DFT results

The (100) surface of Co$_2$CsP$_2$ (I4/mmm) (12.7 Å thick film) was studied in DFT-PBEsol, where its magnetization M equals 0.09 μB per atom.
Within DFT-r2SCAN, Al$_2$Co$_3$Ti (P4/mmm) is found to have a magnetization M of 0.22 μB per atom.
Within DFT-HSE06, the (100) surface of Co$_2$Fe$_2$Ni (I4mm) (7.4 Å thick film) (remark: doubtful: the run may have ended in a false, metastable or unconverged electronic or spin state) is found to have a magnetization M of 2.16 μB per atom.
The (10-10) surface of PdNiF6 (R-3) (5.7 Å film) was studied in HSE12, where its magnetization M equals 0.12 μB per atom.
Within PBEsol+SOC, the (11$\bar{2}$0) surface of DyNaSe$_2$ (R$\bar{3}$m) (4.1 Å thick film) is found to have a magnetization M of 1.23 μB per atom.
The (10$\bar{1}$1) surface of FeNi$_6$ (R$\bar{3}$) (4.1 Å thick film) was studied in r²SCAN+SOC, where its magnetization M equals 1.10 μB per atom.
Within DFT-r2SCAN, the (110) surface of Cu$_2$NiPd$_3$ (P4/mmm) (8.3 Å thick film) is found to have a magnetization M of 0.24 μB per atom.
The (001) surface of perovskite O$_3$VY (Pnma) (5.2 Å thick film) was studied in DFT-PBEsol, where its magnetization M equals 0.40 μB per atom.
Within DFT-r2SCAN, GaMnNiRh (F$\bar{4}$3m) is found to have a magnetization M of 1.25 μB per atom.
AgAl$_3$Co$_3$Cu (P4mm) was studied in DFT-PBEsol, where its magnetization M equals 0.44 μB per atom.
The (10-11) surface of Tl2CrF6 (P-3m1) (10.4 Å film) was studied in DFT-HSE06, where its magnetization M equals 0.22 μB per atom.
Within DFT-HSE06, the (101) surface of Fe$_4$RuZr$_5$ (P4/mmm) (12.4 Å thick film) is found to have a magnetization M of 0.55 μB per atom.
ClI$_3$O$_4$Pu$_4$ (I4mm) was studied in DFT-PBEsol, where its magnetization M equals 1.67 μB per atom.
A slab model of the (0001) surface of Co$_2$Ir$_2$Ru (thickness ≈ 10 Å, indices referred to the ordered cell, Rh substituted for the outermost Ir) was studied in DFT-PBEsol (remark: doubtful), where its magnetization M equals 0.84 μB per atom.
Experiment gives Co2B (I4/mcm) a net moment of 0.54 μB/atom (at a low temperature, by magnetometry, on a single crystal). Within DFT-PBEsol, Co2B (I4/mmm) is found to have a magnetization M of 0.43 μB per atom.
Within DFT-PBEsol, Co$_2$IrNi$_3$Rh$_2$ (Fmmm) is found to have a magnetization M of 0.78 μB per atom.
Al$_4$GaNi$_{18}$Si (I4/mmm) was studied in DFT-r2SCAN, where its magnetization M equals 0.20 μB per atom.
The (10$\bar{1}$0) surface of CoW (R$\bar{3}$m) (5.4 Å thick film) was studied in DFT-HSE06, where its magnetization M equals 0.87 μB per atom.
Within r²SCAN+rVV10, the (010) surface of ferrous niobate (FeNb$_2$O$_6$) (C2/m) (3.7 Å thick film) is found to have a magnetization M of 0.44 μB per atom.
Within rev-vdW-DF2, Co$_3$Ni (Pmmn) is found to have a magnetization M of 1.35 μB per atom.
The (010) surface of F$_4$NiSr (Cmc2$_1$) (7.2 Å thick film) was studied in DFT-HSE06 (remark: not the ground state), where its magnetization M equals 0.33 μB per atom.
Within DFT-PBEsol, the (111) surface of Ir$_3$Mn (Pm$\bar{3}$m) (4.4 Å thick film) is found to have a magnetization M of 0.73 μB per atom.
Within DFT-HSE06, AlGa$_2$Mn$_3$ (Cmmm) is found to have a magnetization M of 1.75 μB per atom.
A slab model of the (11$\bar{2}$0) surface of ruthenium monoboride (RuB) (~7 Å thick, outermost Ru replaced by Co) was studied in DFT-r2SCAN, where its magnetization M equals 0.16 μB per atom.
Within BLYP, MgMn$_5$Se$_6$ (P$\bar{6}$2m) is found to have a magnetization M of 2.08 μB per atom.
MoSn2O6 (P42/mnm) was studied in DFT-PBEsol, where its magnetization M equals 0.12 μB per atom.
Within DFT (LDA), HfNb$_2$O$_8$Ti (Cmm2) is found to have a magnetization M of 0.09 μB per atom.
The (11$\bar{2}$0) surface of CGaMnMo (P$\bar{3}$m1) (4.4 Å thick film) was studied in DFT-PBEsol, where its magnetization M equals 0.60 μB per atom.
Within HISS, Co$_5$Mn$_6$Pt (Immm) is found to have a magnetization M of 2.58 μB per atom.
Within HISS, PdSnU (P6$_3$/mmc) is found to have a magnetization M of 1.01 μB per atom.
The (110) surface of Ni$_8$V (I4/mmm) (10.4 Å thick film) was studied in DFT-PBEsol, where its magnetization M equals 0.21 μB per atom.
A slab model of the (001) surface of MgO$_4$Ru (thickness ≈ 8 Å, indexed as {101} in the underlying tetragonal cell, Se substituted for the outermost O) was studied in DFT-HSE06 (remark: doubtful: the cells may be in different spin or electronic states, so their differences needn't come from the stated change), where its magnetization M equals 0.33 μB per atom.